DFT results

The (100) surface of KPbF2Br [Cmcm] (8.9 Å film) was studied in HISS, where its calculated energy gap equals 5.44 eV. tetragonal SrZn2AlSi(100) [I4mm] (8.5 Å film) was studied in LDA (remark: doubtful: it includes the strain energy of another functional's geometry), where its γ_surf equals 1.28 J/m². rhombohedral Hg2Zn3Se2Te3(11-20) [R3m] (4.3 Å film) was studied in HSE06, where its mean nearest-neighbour (NN) spacing equals 2.513 Å, its film thickness t from the outermost nuclear positions equals 2.647 Å and its separation of the closest pair of atoms equals 2.408 Å. Within HSE06, Cd2Zn3S2Se3 [Imm2] is found to have a lattice constant a of 4.054 Å, a cell parameter along the b axis of 4.071 Å, a cell length c of 29.05 Å, a density of 5.001 g/cm3, a mean nearest-neighbour (NN) spacing of 2.476 Å and a separation of the closest pair of atoms of 2.385 Å. Within HSE06, rhombohedral Na3Bi3ZrS8 [R-3m] (remark: doubtful) is found to have an effective mass of electrons of 0.39 m₀. BaP3 [C2/m] was studied in PBEsol, where its polycrystalline shear modulus in the Voigt-Reuss-Hill approximation equals 25.28 GPa, its modulus of elasticity (Hill average) equals 64.26 GPa, its Poisson's ratio (Voigt–Reuss–Hill average) equals 0.271, its polycrystalline longitudinal sound velocity equals 4.477 km s⁻¹, its polycrystalline transverse sound velocity equals 2.509 km s⁻¹ and its elastic-constant Debye temperature T_D equals 289.0 K. Within HSE06, a thin film exposing the (010) face of ordered GaP0.5As0.5 (about 14 Å thick ({11-20} on the underlying hexagonal axes), with N for the outermost As) is found to have a calculated direct gap E_g,dir of 0.955 eV. A Cr-on-Mg substitution (Cr_Mg) (4-fold site) in hexagonal magnesium boron nitride (Mg3BN3) [P63/mmc] (1 in 18) was studied in PBEsol, where its energy of substitution equals 2.84 eV. Within SCAN0, an Ir-on-Ni substitution (Ir_Ni) in wolframite-type nickel molybdate [P2/c] (1 in 4) (remark: not the ground state) is found to have a calculated largest spacing between adjacent energy levels near the Fermi level of 1.087 eV, a calculated gap between the highest occupied and lowest unoccupied levels of 0.000 eV, a total spin magnetic moment of the cell of 5 μB and a maximum site-projected spin moment of 1.751 μB. Measurements on undoped NiMoO4 (P2/c) find a band gap of 1.7 eV (polycrystal, 295 K, optical reflectance edge). monoclinic CdSnZn2Te4 [C2/m] was studied in r2SCAN, where its formation enthalpy equals -0.29 eV per atom. hexagonal Sr3NBi [P63/mmc] was studied in r2SCAN, where its lattice constant a equals 7.330 Å, its cell length c equals 6.376 Å, its density equals 5.439 g/cm3, its mean nearest-neighbour (NN) spacing equals 2.749 Å and its separation of the closest pair of atoms equals 2.519 Å. The (110) surface of Sr4AuGa [P4/mmm] (8.2 Å film) was studied in r2SCAN, where its E_vac − E_F equals 2.76 eV. A Hf-on-Rh substitution (Hf_Rh) in tetragonal RhPd2 [I4/mmm] (1 in 9) was studied in r2SCAN, where its electronic density of states near the Fermi level (within about 0.4 eV) equals 1.014 states/eV per atom, its near-E_F spin polarization equals -26.04 %, its total spin magnetic moment of the cell equals 14.95 μB and its maximum site-projected spin moment equals 1.227 μB. A neutral Sn-on-In antisite (site 1 of 2) in Ba5In2Sn [Fmmm] (32-atom cell) was studied in PBEsol, where its electronic density of states near the Fermi level (within about 0.4 eV) equals 1.018 states/eV per atom. monoclinic Au3Cu2 [C2/m] was studied in EAM (force field), where its B_0 equals 214 GPa. cubic ScNbRuRh(110) [F-43m] (8.9 Å film) was studied in PBEsol, where its E_vac − E_F equals 4.24 eV. hexagonal ordered YAs0.5Sb0.5(11-20) [P63/mmc] (10.4 Å film) was studied in r2SCAN, where its E_vac − E_F equals 3.94 eV. triclinic NbV3O10 [P1] was studied in GW (G0W0@r²SCAN), where its calculated energy gap equals 3.02 eV. orthorhombic NbW(010) [Amm2] (11.2 Å film) was studied in PBEsol, where its γ_surf equals 3.61 J/m². An atomically thin sheet of 1T''-vanadium ditelluride (1 layer) was studied in r²SCAN+D3(BJ), where its E_vac − E_F equals 4.99 eV. Measurements on VTe2 (P-3m1) find a work function of 4.7 eV (film, 1 layer, (001) face, 300 K, synchrotron photoemission). Within MACE-MPA-0 (machine-learned potential), a Bi-on-As substitution (Bi_As) (4-fold site) in tetragonal Ca2MgRh4As3 [P-4m2] (1 in 12) is found to have an energy of substitution of 0.47 eV. Within r2SCAN, tetragonal ScTi4Rh5(101) [P4/mmm] (11.7 Å film) is found to have a mean nearest-neighbour (NN) spacing of 2.570 Å, a film thickness t from the outermost nuclear positions of 10.88 Å and a separation of the closest pair of atoms of 2.459 Å. tetragonal ordered IrIn0.2Al0.8 [P4/mmm] was studied in optPBE-vdW, where its electronic density of states near the Fermi level (within about 0.2 eV) equals 0.248 states/eV per atom. Within HSEsol, ScInZnSe3 [P21/m] is found to have a calculated energy gap of 1.47 eV.